{"formula": "Al₂SSe₂", "sg": "I4₁md", "xc": "DFT (r2SCAN)", "remark": "doubtful: two programs disagree under PBEsol", "volume per atom [Å^3/atom]": 27.4}
{"formula": "Ga₃Al₂AsSb₄", "sg": "Imm2", "xc": "DFT (r2SCAN)", "volume per atom [Å^3/atom]": 27.8}
{"formula": "A15 Nb₃Si", "sg": "Pm-3n", "measured": "Nb3Si (Pm-3m): volume = 18.79 Å³/atom (diffraction)", "xc": "DFT-PBEsol", "volume per atom [Å^3/atom]": 16.2}
{"formula": "Cu2ZnSiS4", "sg": "Pc", "measured": "Cu2ZnSiS4 (Pmn21): volume = 18.26 Å³/atom (296 K, diffraction)", "xc": "DFT (r2SCAN)", "volume per atom [Å^3/atom]": 17.9}
{"formula": "KFePb2O6", "sg": "R3", "xc": "MACE-MPA-0 (machine-learned potential)", "remark": "not the ground state; doubtful: it relaxed to a cell whose proportions differ from the given one's by over 8%", "volume per atom [Å^3/atom]": 14.6}
{"formula": "NaCl-type indium monophosphide", "measured": "InP (F-43m): volume = 25.03 Å³/atom (diffraction)", "xc": "DFT (r2SCAN)", "volume per atom [Å^3/atom]": 20.8}
{"formula": "Al₄BAs₃Sb₂", "sg": "Cm", "xc": "PET-OMat-S (machine-learned potential)", "volume per atom [Å^3/atom]": 23.7}
{"formula": "LuCoIrGe₂", "sg": "I-4m2", "case": "(001) in-plane biaxial strain of +1.5%", "xc": "hybrid DFT (HSE06)", "volume per atom [Å^3/atom]": 16.5}
{"formula": "YAuSi", "sg": "P6₃mc", "measured": "volume = 20.03 Å³/atom (diffraction)", "xc": "HSEsol", "volume per atom [Å^3/atom]": 19.7}
{"formula": "Cd₂SnPbGe₂P₂As₂", "sg": "P1", "case": "(100) in-plane biaxial strain of -1.6%", "xc": "DFT-PBEsol", "volume per atom [Å^3/atom]": 23.4}
{"formula": "Ga₄As₂PSb", "sg": "I-4", "xc": "GFN1-xTB (tight binding)", "volume per atom [Å^3/atom]": 24.7}
{"formula": "MgBeSi2P4", "sg": "I-4", "xc": "PET-OMAD-S (machine-learned potential)", "volume per atom [Å^3/atom]": 18.6}